First-principles data

crystal & space group & system & observed & functional & remark & result \\
\hline
PrSCl & P4/nmm & +2.4% shear strain between [110] and [001] & - & TASK & - & max. atomic spin moment m_s 1.880 μ_B \\
Zr2RhCu3Al2 & #156 & - & - & GGA-PBEsol & - & formation energy -0.50 eV per atom \\
ordered In0.25Al0.5Ga0.25As0.5Sb0.5 & #8 & - & - & HSE & - & theoretical lowest direct bandgap 1.039 eV; median energy of optical transitions 4.215 eV \\
C4H8N10O8 & P-1 & -0.8% biaxial strain in the (010) plane & - & r2SCAN+D3(BJ) & - & theoretical VBM–CBM gap 2.83 eV \\
C5H4P2O3Se2 & P-1 & at 2 GPa & - & PET-OMat-S+D3(BJ) (machine-learned potential) & - & cell volume per atom 12.8 A^3/atom \\
CuHgTlTe3 & #8 & on the lattice of CuHgInTe3 & - & GGA-PBEsol & - & G_H 15.56 GPa; Young's modulus E in the Hill approximation 42.26 GPa; Poisson's ratio from the Hill-averaged bulk and shear moduli 0.358; longitudinal sound velocity v_l (polycrystalline) 3.048 km s⁻¹; polycrystalline shear wave velocity 1.434 km s⁻¹; θ_D from elastic constants 152.7 K \\
Cs4NaLiB2P4 & Cm & - & - & evGW0@r2SCAN & - & theoretical VBM–CBM gap 3.25 eV \\
Hf2Mo & #12 & - & - & r²SCAN & - & electronic density of states near the Fermi level (within about 0.2 eV) 0.805 states/eV per atom \\
NbSnSe4 & - & two-dimensional crystal, +1% biaxial strain in its plane & - & r2SCAN+SOC & - & electronic density of states near the Fermi level (within about 0.2 eV) 0.466 states/eV per atom \\
HfSiSe & P4/nmm & - & volume 18.27 Å³/atom (diffraction) & PET-MAD-S 1.6 (machine-learned potential) & - & cell volume per atom 18.5 A^3/atom \\
Zr8V & #139 & - & - & MACE-MPA-0 (machine-learned potential) & not the ground state & cell volume per atom 22.3 A^3/atom \\
CaPd4O8 & #166 & - & - & GGA-PBEsol & - & cell volume per atom 13.9 A^3/atom \\